DFT results

formula, symmetry, case, method, remark, result, experiment
Cd4SeTe3, Amm2, -, GLLB-SC, -, electron effective mass 0.08 m0, -
platinum copper germanide (Pt2Cu5Ge), "Pbam, orthorhombic", "neutral missing Ge atom (v_{Ge}), 32-site supercell, all Δμ = 0 relative to the elemental phases", HSE06, doubtful: it includes the strain energy of another functional's geometry, E_f 1.2 eV, -
ordered Sr0.8Ca0.2O, "I4/m, tetragonal", "Cu atom occupying a Ca lattice site (Cu_{Ca}), sublattice concentration 1/4", HSE06, doubtful: it includes the strain energy of another functional's geometry, substitutional energy 5.7 eV, -
calcium magnesium oxide (Ca2MgO3), "Immm, orthorhombic", "P atom occupying an O lattice site (P_{O}) (site 2 of 2), sublattice concentration 1/15", PBEsol, -, substitutional energy 7.0 eV, -
SrAl4O7, C2/c, "Sb substituting for Al (site 2 of 2), 1 in 16", r2SCAN+D3(BJ), -, substitutional energy 5.9 eV, -
AgO, P42/mmc, -, SevenNet-0 (machine-learned potential), -, atomic volume 15 Å³/atom, AgO (C2/c): volume 13.33 Å³/atom (diffraction)
Ca-Cu-Al compound CaCu4Al8, "C2/m, monoclinic", "Pb atom occupying an Al lattice site (Pb_{Al}) (14-fold site), sublattice concentration 1/16", r²SCAN, -, lattice parameter a 10.34 Å; unit cell dimension b 8.783 Å; cell length c 5.166 Å; average distance from the impurity site to the 14 nearest atoms 3.004 Å; atomic volume change ΔΩ/Ω_0 3.509 %, -
silver cadmium aluminum selenide (AgCd2AlSe4), "I-42m, tetragonal", -, PET-MAD-S 1.6 (machine-learned potential), -, stiffness matrix element C44 23.16 GPa; Poisson's ratio (Voigt–Reuss–Hill average) 0.355; aggregate compressional wave velocity V_P 3.728 km s⁻¹; aggregate shear-wave velocity V_S 1.769 km s⁻¹; θ_D^el 198.4 K, -
InGaSe2, Pmma, -, PET-MAD-S 1.6+D3(BJ) (machine-learned potential), -, min. optical phonon freq. at Γ (imag. as negative) 15.41 cm⁻¹, -
Mg4Rh2Ag3, P-3m1, -, PBEsol, -, formation energy from the elements -0.3 eV/atom, -
dicalcium stannate, "Pbam, orthorhombic", "Si atom occupying a Sn lattice site (Si_{Sn}), sublattice concentration 1/4", PBEsol, -, substitutional energy -2.0 eV, -
Ti-Nb compound TiNb7, "I4/mmm, tetragonal", "(100) surface plane, film thickness 9.2 Å", HSEsol, -, computed electronic band gap 0.0 eV, "bulk Nb0.875Ti0.125 (alloy, Im-3m): band gap 0 eV (a metal, no gap)"
Y-Zn-In compound Y2ZnIn, "P4/mmm, tetragonal", "(110) surface plane, film thickness 5.1 Å", r²SCAN, -, electron work function 3.5 eV, -
magnesium titanium oxide (MgTi3O6), "R-3, rhombohedral", "(11-20) surface plane, film thickness 7.7 Å", HISS, -, "computed direct gap E_g,dir 1.307 eV", -
hcp aluminium, -, "substitutional Pt impurity (Pt_{Al}), sublattice concentration 1/36", MGGAC, doubtful, "near-Fermi-level density of states (DOS, window half-width ≈ 0.4 eV) 0.342 states/eV per atom", -
gold germanide (Au12Ge), "Im-3, cubic", "Ga atom occupying an Au lattice site (Ga_{Au}), sublattice concentration 1/24", HSE12s, -, "near-Fermi-level density of states (DOS, window half-width ≈ 0.4 eV) 0.263 states/eV per atom", -
cobalt gallium selenide (Co4GaSe8), "F-43m, cubic", "(001) surface plane, film thickness 15.0 Å", BLYP, doubtful: it includes the strain energy of another functional's geometry, surface energy 0.0 J/m2, -
SnGe3S2Se2, "R3m, rhombohedral", "neutral Sn-on-Ge antisite (Sn_{Ge}) (site 2 of 3), cell size N_atoms = 32", PBEsol, -, average nearest-neighbor outward relaxation at the defect site 0.086 Å; maximum atomic displacement in the host lattice 0.107 Å, -
Mg-Zn-Al compound Mg2Zn3Al2, -, "(010) film, film thickness ~10 Å, plane indexed on the ordered lattice, Cd replacing the outermost Mg atoms", BEEF-vdW, -, "near-Fermi-level density of states (DOS, window half-width ≈ 0.2 eV) 0.428 states/eV per atom", -
B4P2AsSb, R3m, "neutral P vacancy (site 2 of 2), 72-atom cell", r²SCAN, -, average nearest-neighbor outward relaxation at the defect site 0.240 Å; maximum atomic displacement in the host lattice 0.284 Å, -
cesium gold bromide (Cs2AuBr7), "I4/mmm, tetragonal", "neutral missing Br atom (v_{Br}) (next to 1 Br), 30-site supercell, all Δμ = 0 relative to the elemental phases", r²SCAN, -, E_f 1.3 eV, -
SrAuZn11, P-1, -, SG4, -, "near-Fermi-level density of states (DOS, window half-width ≈ 0.4 eV) 0.319 states/eV per atom", -
Mn-Ga compound Mn2Ga3, "P4/m, tetragonal", "Zn atom occupying a Ga lattice site (Zn_{Ga}) (next to 8 Ga and 4 Mn), sublattice concentration 1/18", HSE06, doubtful: it includes the strain energy of another functional's geometry, substitutional energy -0.1 eV, -
Sr-Au-Al compound Sr2AuAl7, "P4mm, tetragonal", "neutral missing Al atom (v_{Al}) (site 4 of 5), 40-site supercell, all Δμ = 0 relative to the elemental phases", r2SCAN+SOC, doubtful: it includes the strain energy of another functional's geometry, E_f 1.7 eV, -